PBEsol gives Cu2InGaO4 [C2/m, #12] (remark: doubtful) a hole mass (harmonic mean over directions) of 2.827 m_e.
PBE gives Hf2TiSiO8 [I-4m2, #119] a volume of 11.7 Å³ per atom.
SevenNet-0 (machine-learned potential) gives Cu2ZnSnSe4 [I-42m, #121] (+0.8% (001) biaxial strain) an energy relative to the unstrained cell of 0.488 meV/atom and a mean in-plane stress, positive in tension of 0.401 GPa.
r2SCAN predicts that FeNi [Pm-3m] (remark: doubtful: it includes the strain energy of another functional's geometry) has a formation energy of 0.05 eV per atom.
PBE gives a two-dimensional crystal of Mo2S3Se a calculated band gap of 1.59 eV.
PBE predicts that ScAlN2 [P3m1] (+3.6% uniaxial strain along [11-20]) has a lattice constant a of 3.352 Å, a lattice constant c of 5.107 Å, a density of 3.272 g/cm³, a mean distance to the nearest neighbour of 1.951 Å, a shortest distance from Sc to its first shell of neighbours of 2.035 Å and a longest distance from Sc to its first shell of neighbours of 2.169 Å.
PBEsol predicts that cubic Co3O4 has a volume of 9.1 Å³ per atom. When Co3O4 (Fd-3m) is measured, the volume is 9.43 Å³/atom (301 K, diffraction).
HSE06@PBE predicts that a sheet of Sb2S3 has a calculated smallest direct gap of 2.051 eV.
PBEsol predicts that anhydrite (CaSO4) (ε_biax = -2.4% in the (001) plane, all other strains zero) has a lowest optical phonon at the zone centre (negative if imaginary) of 61.60 cm⁻¹, a mean electronic relative permittivity of 2.800 and a long-wavelength refractive index (mean over directions) of 1.673. Experiment gives unstrained CaSO4 (anhydrite, Cmcm) an electronic permittivity of 2.5 (polycrystal, at optical frequencies) and a refractive index of 1.575 (at 589 nm, single value).
MACE-MPA-0 (machine-learned potential) predicts that Cs2AuInCl6 [Pmn2_1, #31] (remark: without LO-TO splitting) has a highest zone-center phonon frequency of 304 cm⁻¹.
LAK gives simple cubic Sb (P = 1 GPa) a volume of 31.1 Å³ per atom. Experiment gives Sb (Pm-3m) at ambient pressure a volume of 31.55 Å³/atom (diffraction).
PBEsol predicts that Li2TaNbO6 [R-3, #148] (uniaxially strained by -1.2% along [0001]) has a volume of 10.5 Å³ per atom.
r2SCAN gives Ba2SrSn3O9 [P4/mmm, #123] a mean electron effective mass of 0.21 electron masses.
WC predicts that GaAl3 [Cmmm, #65] has a formation energy of 0.01 eV per atom.
r2SCAN predicts that ZrTiGe2Si2 [P2, #3] has a lattice constant a of 5.048 Å, a lattice constant b of 8.658 Å, a lattice constant c of 5.110 Å, a density of 5.820 g/cm³, a mean distance to the nearest neighbour of 2.641 Å and a β of the conventional cell of 119.5 °.
HSE06 gives ScAl2N3 [P3m1] a calculated band gap of 4.18 eV.
PET-MAD-S 1.6 (machine-learned potential) gives Heusler LuCu2In (P = 10 GPa) a lowest optical phonon at the zone centre (negative if imaginary) of 144.4 cm⁻¹.
PET-OMat-S (machine-learned potential) predicts that ZrPdNi2Si4 [Pm] has a lowest optical phonon at the zone centre (negative if imaginary) of 80.87 cm⁻¹.
LAK gives Sn3Si5 [Pm, #6] a mean electron effective mass of 0.23 electron masses.
PBE predicts that Al5Ga3N8 [P-4, #81] (-3.6% (100) biaxial strain) has an energy relative to the unstrained cell of 26.38 meV/atom and a mean in-plane stress, positive in tension of -11.08 GPa.
PBEsol gives K2Ge2CS [P3m1, #156] (lattice fixed to that of K2Sn2CS) a density of states within about 0.2 eV of the Fermi level of 0.597 states/eV per atom.
PET-OMat-S (machine-learned potential) predicts that ReCoSi2 [P2_1, #4] has a volume of 12.7 Å³ per atom.
SevenNet-0+D3(BJ) (machine-learned potential) predicts that SnSi6C7 [R3m, #160] has a shear modulus (Hill average) of 105.1 GPa, a Young's modulus (Hill average) of 267.1 GPa, an elastic constant C11 of 333.3 GPa, an elastic constant C12 of 124.3 GPa, an elastic constant C13 of 110.1 GPa and an elastic constant C33 of 390.8 GPa.
PBE predicts that La2ScAlO6 [P4/mmm, #123] (P = 10 GPa) has a lattice constant a of 3.903 Å, a lattice constant c of 7.681 Å, a density of 6.324 g/cm³, a mean distance to the nearest neighbour of 2.057 Å, a shortest distance from Al to its first shell of neighbours of 1.806 Å and a longest distance from Al to its first shell of neighbours of 1.952 Å.
MACE-MPA-0 (machine-learned potential) predicts that Ni3Sn [Pmmn] has a formation energy of -0.17 eV per atom. When Ni3Sn (LT, P63/mmc) is measured, the formation enthalpy is -93.8 kJ/mol (298 K).
PBEsol gives ScCu2PS2 [I4/mmm, #139] (uniaxially strained by -1% along [100]) a lattice constant c of 15.84 Å, a density of 4.187 g/cm³, a mean distance to the nearest neighbour of 2.387 Å, a shortest distance from S to its first shell of neighbours of 2.287 Å and a longest distance from S to its first shell of neighbours of 2.584 Å.
PBE gives Ge2Sb2Te5 [Cm, #8] (-2% (001) biaxial strain) (remark: doubtful) an energy relative to the unstrained cell of 7.217 meV/atom.
SevenNet-0+D3(BJ) (machine-learned potential) predicts that GaAl2B3N6 [Cm, #8] has a volume of 8.2 Å³ per atom.
r2SCAN predicts that rutile VO2 [P4_2/mnm, #136] (ε_biax = +1.6% in the (100) plane, all other strains zero) has a density of states within about 0.2 eV of the Fermi level of 0.468 states/eV per atom, a spin polarisation near the Fermi level of 100 % and a largest spin moment on one atom of 1.126 μB.
r2SCAN predicts that In2ScAlO6 [P4/mmm, #123] (lattice fixed to that of La2ScAlO6) has a calculated band gap of 0.00 eV.
PBE gives Ca4ScFe [Pnma] a formation energy of 0.15 eV per atom.
PBEsol gives GeSi2N4 [Pm] (-3% biaxial strain in the (100) plane, other dimensions held) a mean distance to the nearest neighbour of 1.724 Å, a shortest distance from N to its first shell of neighbours of 1.694 Å and a longest distance from N to its first shell of neighbours of 1.806 Å.